Calculated properties

rhombohedral Ga7N5P2 (R3m) by PET-OMat-S (machine-learned potential) -> atomic volume 14 Å³/atom
Pt by DFT-PBEsol -> bulk elastic modulus 290 GPa; vs experiment: bulk modulus = 288.4 GPa (extrapolated to 0 K)